First-principles data

CaGe2O5 (P-1)
functional: DD-r2SCANH with spin-orbit coupling
calculated band gap: 6.12 eV

cubic Ba1 Nb1 O6 Sr1 Zr1 (F-43m, #216)
functional: r2SCAN+rVV10
calculated band gap: 0.00 eV

HgCdTe2 (P-4m2)
functional: G0W0 with spin-orbit coupling
calculated band gap: 0.49 eV

cubic Co4 Ho1 Zr1 (F-43m, #216)
functional: r2SCAN
remark: 4f levels left out
calculated band gap: 0.00 eV

CeCu4Si3 (P4/mmm)
functional: r2SCAN
calculated band gap: 0.00 eV

monoclinic Ge1 In2 Mg1 N4 (Pc, #7)
functional: DD-RSH-CAM with spin-orbit coupling
calculated band gap: 2.42 eV

monoclinic Ca1 La2 Te4 (P2/m, #10)
functional: HSE06
calculated band gap: 1.35 eV

trigonal Ag2 Ca1 Te2 (P-3m1, #164)
functional: HSE06
calculated band gap: 1.83 eV

monoclinic N6 Ti4 Zr1 (C2/m, #12)
functional: r2SCAN
calculated band gap: 0.00 eV

(NH4)8Ti(TeBr6)3Br6 (Pm-3m), start: r²SCAN
functional: GW (G0W0 from r2SCAN)
calculated band gap: 3.00 eV

Ca2MnTaO6 (P21/m)
functional: HSE06
calculated band gap: 2.46 eV

Cs2NaVO4 (P21/m)
functional: HSE06
calculated band gap: 5.58 eV

orthorhombic Au2 Ca1 P4 (Fddd, #70)
functional: HSE06
calculated band gap: 0.36 eV

alumotantite (aluminium tantalate)
functional: an optimally tuned hybrid with spin-orbit coupling
calculated band gap: 5.71 eV

Ca7Cu16ZnS16 (C2)
functional: r2SCANh
calculated band gap: 1.68 eV

monoclinic Ge1 O8 Ti3 (P2/m, #10)
functional: HSE06
calculated band gap: 3.26 eV

rhombohedral Al1 Ga1 Sb2 (R3m, #160)
functional: QSGW
calculated band gap: 1.38 eV

ZrAs4O12 (Pbcn)
functional: HSE06
calculated band gap: 5.09 eV

Ti4TaIr3 (Im-3m)
functional: r2SCAN
calculated band gap: 0.00 eV

chalcopyrite copper aluminum telluride
functional: an optimally tuned hybrid with spin-orbit coupling
calculated band gap: 2.20 eV
observed: band gap 2.06 eV

hexagonal Ga2 Th1 (P6/mmm, #191)
functional: r2SCAN
calculated band gap: 0.00 eV
observed: Ga2 Th1 (Cc type, tetragonal, I41/amd): band gap 0 eV (a metal, no gap)

orthorhombic Na2 Pd1 Se2 (Cmc2_1, #36)
functional: HSE06+D3
calculated band gap: 1.58 eV

cubic Br24 H32 N8 Sn1 Te3 (Pm-3m, #221)
functional: HSE06+D3
calculated band gap: 2.32 eV

monoclinic Ca1 Ge1 Se2 (P2_1/c, #14)
functional: DD-RSH-CAM with spin-orbit coupling
calculated band gap: 1.45 eV